With WC, we obtain for 3R beta-CuCNS (+1.6% uniaxial deformation along [11-20], cell otherwise fixed) a calculated band gap of 2.08 eV. Experiment gives unstrained CuCNS (beta, hexagonal (rhombohedral), R3m) a band gap of 3.6 eV (powder, UV-visible absorption).

Calculations on Ca₃CdNb₂O₉ in No. 164 (in the Ca₃FeNb₂O₉ lattice) with HSE06 yield a calculated band gap of 3.95 eV.

With OFR2, we obtain for Ni2CuSn in Fm-3m (at 4 GPa) a calculated band gap of 0.00 eV.

Calculations on CsVS₂O₈ in No. 12 with HSE06 yield a calculated band gap of 2.79 eV.

With HSEsol, we obtain for Au₂GaAl₂ in No. 36 a calculated band gap of 0.00 eV.

With vdW-DF, we obtain for Pd₂AgCu₃ in No. 139 (ordered I4/mmm structure with 56% unlike-atom pairs) a calculated band gap of 0.00 eV.

Calculations on LaFe₇O₁₂ in No. 204 with MS-PBEl yield a calculated band gap of 0.36 eV.

Calculations on Nb₃Rh in No. 223 with GW (G₀W₀@PBEsol) yield a calculated band gap of 0.00 eV. Experimentally, it has a band gap of 0 eV (a metal, no gap).

With HSE06, we obtain for ScPt6Cd in P4/mmm a calculated band gap of 0.00 eV.

With PBEsol0, we obtain for Pb₃Si₃N₈ in No. 174 (+0.8% equibiaxial strain in (0001)) a calculated band gap of 1.86 eV.

With PBEsol, we obtain for Li₆Pb₄TaNbN₈ in No. 5 (in the Li₆Ba₄TaNbN₈ lattice) a calculated band gap of 1.02 eV.

Calculations on In₃Ga₄P₃Sb₄ in No. 160 (+2.25% uniaxial deformation along [0001], cell otherwise fixed) with BEEF-vdW yield a calculated band gap of 0.00 eV.

With TASK, we obtain for Ag3PS4 in P-43m a calculated band gap of 1.00 eV. When Ag3PS4 (Pmn21) is measured, the band gap is 2.43 eV (powder, diffuse reflectance).

With HSE06, we obtain for SnGe₅SeTe₅ in No. 8 (uniaxial strain ε = +3% along [001]) (remark: doubtful: the cells may differ in a second way, such as a distortion that only some of them made, so their differences needn't come from the stated change) a calculated band gap of 0.78 eV.

Calculations on PtNb₂Se₆ in No. 12 (ε_biax = +1.6% in the (010) plane, all other strains zero) with rev-vdW-DF2 yield a calculated band gap of 0.00 eV.

With DD-r2SCANH, we obtain for Zn3CdGa2N2O4 in P1 a calculated band gap of 2.41 eV.

Calculations on K₂TaAlO₆ in No. 225 (uniaxial strain ε = -3% along [001]) with HSE06 yield a calculated band gap of 0.00 eV.

Calculations on In₄NP₂As in No. 5 with optPBE-vdW yield a calculated band gap of 0.00 eV.

Calculations on Cu₅Zn₂Al in No. 139 with r2SCAN+SOC yield a calculated band gap of 0.00 eV.

With N12-SX, we obtain for Au₇Ge in No. 225 a calculated band gap of 0.00 eV.

Calculations on Pt2PdMn3 in P3m1 with HSE12 (remark: not the ground state) yield a calculated band gap of 0.00 eV.

With PBEsol, we obtain for Ti₂Sn in No. 194 (uniaxial strain ε = -3% along [11-20]) a calculated band gap of 0.00 eV.

Calculations on Y₂W in No. 139 (P = 8 GPa) with r2SCAN yield a calculated band gap of 0.00 eV.

Calculations on CaCuAsF in No. 129 with PBEsol yield a calculated band gap of 0.00 eV.